Computed values

compound	space group	theory	bulk modulus [GPa]	measured
Pd₆Hg₂B	Fm3̄m	r2SCAN	155	-
ThAsS	P4/nmm	r2SCAN+rVV10	108	-
tetradymite-type Bi₂Te₂Se	-	r2SCAN+D4	27	Bi2Te2Se (alloy, R-3m): bulk modulus = 38.3 GPa (synchrotron powder diffraction)
Ba₂Cu₄ThO₈	Cmmm	r2SCAN	124	-